Computed values

ZrTaCN [P63mc, No. 186]
functional: MACE-MPA-0 (machine-learned potential)
atomic volume: 11.7 A^3/atom

NiPdGe [P4/nmm, No. 129]
functional: hybrid DFT (HSE06)
atomic volume: 13.4 A^3/atom

hcp Rh, at 4 GPa
functional: PET-OMAD-S (machine-learned potential)
atomic volume: 13.3 A^3/atom
measured: Rh (Fm-3m) at ambient pressure: volume = 13.75 Å³/atom (diffraction)

BiSn2Zn2P2As [C2, No. 5]
functional: DFT (PBEsol)
atomic volume: 25.5 A^3/atom

CoVTi4 [P4/mmm, No. 123]
functional: DFT (PBEsol)
atomic volume: 14.5 A^3/atom

Pb5S2Se3 [I4/mmm, No. 139], -1.5% biaxial strain in the (001) plane
functional: DFT (r2SCAN)
atomic volume: 27.6 A^3/atom

AlBAs2 [R3m, No. 160], +1% biaxial strain in the (0001) plane
functional: DFT (LDA)
atomic volume: 18.0 A^3/atom

VCuN [P4/nmm], at 12 GPa
functional: hybrid DFT (HSE06)
atomic volume: 9.7 A^3/atom

MoTiNb4 [P-3m1, No. 164]
functional: DFT (PBEsol)
atomic volume: 16.8 A^3/atom

Mo2LaB2N [I4/mmm, No. 139]
functional: DFT (PBEsol)
atomic volume: 13.3 A^3/atom

Zn7Pd [Fm-3m, No. 225]
functional: optB86b-vdW
atomic volume: 14.2 A^3/atom

GeSi7 [Pm, No. 6]
functional: PET-OMat-S (machine-learned potential)
atomic volume: 20.8 A^3/atom

AgRh [Pm-3m, No. 221]
functional: hybrid DFT (HSE06)
atomic volume: 15.7 A^3/atom

Ti4N [Cmmm, No. 65]
functional: HISS
atomic volume: 14.3 A^3/atom

TiNbAl2 [Pmn21]
functional: r²SCAN-L
atomic volume: 16.3 A^3/atom

SnIn2CdAs4 [I-42m, No. 121]
functional: hybrid DFT (HSE06)
atomic volume: 28.4 A^3/atom

NiSr2Ge [R3m, No. 160]
functional: DFT (r2SCAN)
atomic volume: 31.7 A^3/atom

chalcostibite CuSbS2 [Pnma], -1.2% biaxial strain in the (100) plane
functional: DFT (r2SCAN)
atomic volume: 20.6 A^3/atom
measured: unstrained CuSbS2 (Pnma): volume = 20.69 Å³/atom (diffraction)

Se4O9 [R-3], -1% biaxial strain in the (0001) plane
functional: r²SCAN+D3(BJ)-ATM
atomic volume: 12.5 A^3/atom

AlGa3In2N6 [P3m1, No. 156]
functional: PET-MAD-S 1.6 (machine-learned potential)
atomic volume: 12.6 A^3/atom

Ga2IrRuLu [I-4m2, No. 119]
functional: SOGGA
atomic volume: 17.0 A^3/atom

W5Ta [Cmmm, No. 65], -3.6% uniaxial strain along [001]
functional: r²SCAN+D3(BJ)
atomic volume: 15.8 A^3/atom

β-HgCu2I4 [I-42m, No. 121]
functional: TM
atomic volume: 31.7 A^3/atom
measured: volume = 32.45 Å³/atom (diffraction)

InPtRh2B [P4/mmm, No. 123]
functional: r²SCAN+rVV10
atomic volume: 14.1 A^3/atom

Sn2GeSi [C2, No. 5], +2.4% uniaxial strain along [100]
functional: DFT (PBEsol)
atomic volume: 27.8 A^3/atom

Pt3Au2 [P-3m1], +3% biaxial strain in the (11-20) plane
functional: DFT (PBEsol)
atomic volume: 16.3 A^3/atom

Pd2PtSn [P4/mmm]
functional: vdW-DF3-opt2
atomic volume: 16.2 A^3/atom

ZrIn2Ga [I4/mmm], at 1 GPa
functional: DFT (PBEsol)
atomic volume: 19.9 A^3/atom

LiPd2H [Fd-3m]
functional: DFT (PBEsol)
atomic volume: 14.9 A^3/atom

PdW3 [Pm-3n, No. 223]
functional: DFT (PBEsol)
atomic volume: 15.4 A^3/atom

Ge6Se5Te [C2/m, No. 12]
functional: DFT (r2SCAN)
atomic volume: 23.0 A^3/atom

PdTa [Pmma, No. 51]
functional: DFT (LDA)
atomic volume: 15.4 A^3/atom